Shear modulus: theory against experiment

### CsCl-type RuAl
| source | value | notes |
|---|---|---|
| r²SCAN | 117.2 GPa | calculated |
| PBE+D3 | 117 GPa | calculated |
| GGA-PBE | 107.2 GPa | calculated |
| revPBE+D3 | 124 GPa | calculated |
| HSE | 116 GPa | calculated |
| lab | 106 GPa | polycrystal, experimental column of Table 8 |

### rock-salt MnO
| source | value | notes |
|---|---|---|
| r²SCAN | 62 GPa | calculated |
| r2SCAN+U | 68 GPa | calculated |
| lab | 66 GPa | cubic, polycrystal, 293 K, isotropic average from single-crystal data |
| lab | 68.49 GPa | rock salt, 296 K, Hill average of single-crystal constants, pulse ultrasonics |
| lab | 67 GPa | polycrystal, 298 K |

### graphite (C) (P63/mmc)
| source | value | notes |
|---|---|---|
| optB88-vdW | 119 GPa | calculated |
| rVV10 | 114 GPa | calculated |
| LDA | 117 GPa | calculated |
| rev-vdW-DF2 | 116.5 GPa | calculated |
| r2SCAN+rVV10 | 121 GPa | calculated |
| lab | 9.7 GPa | graphite, polycrystal, 298 K, isotropic graphite, extrapolated to zero porosity |

### cubic CsPbCl3 (Pm-3m)
| source | value | notes |
|---|---|---|
| PBE0 | 9.87 GPa | calculated |
| r²SCAN | 10.49 GPa | calculated |
| LDA | 10.84 GPa | calculated |
| GGA-PBEsol | 10.02 GPa | calculated |
| HSE | 9.86 GPa | calculated |
| lab | 5.67 GPa | cubic perovskite, single crystal, 323 K, isotropic Hill average from single-crystal elastic constants, ultrasonic pulse |

### Np (Pnma)
| source | value | notes |
|---|---|---|
| r²SCAN | 108 GPa | calculated |
| CHGNet 0.3.0 (machine-learned potential) | 33.18 GPa | calculated |
| GGA-PBEsol | 126.4 GPa | calculated |
| lab | 82.8 GPa | polycrystal, 298 K, ultrasonic pulse overlap |
| lab | 82 GPa | polycrystal, 298 K, From ultrasonic shear speed |

### LuAG (Lu3Al5O12)
| source | value | notes |
|---|---|---|
| r²SCAN | 116 GPa | calculated |
| lab | 115 GPa | single crystal, from single-crystal elastic constants |

### stishovite (SiO2)
| source | value | notes |
|---|---|---|
| GGA-PBEsol | 211.3 GPa | calculated |
| LDA | 219.9 GPa | calculated |
| GGA-PBE | 201.6 GPa | calculated |
| rigid-ion Morse (force field) | 144.5 GPa | calculated |
| r²SCAN | 226 GPa | calculated |
| lab | 220 GPa | stishovite |
| lab | 217 GPa | stishovite |

### zinc-blende BAs
| source | value | notes |
|---|---|---|
| r²SCAN | 137 GPa | calculated |
| GGA-PBE | 125 GPa | calculated |
| HSE | 139 GPa | calculated |
| LDA | 134 GPa | calculated |
| PBE0 | 140 GPa | calculated |
| lab | 128 GPa | zincblende, single crystal, averaged |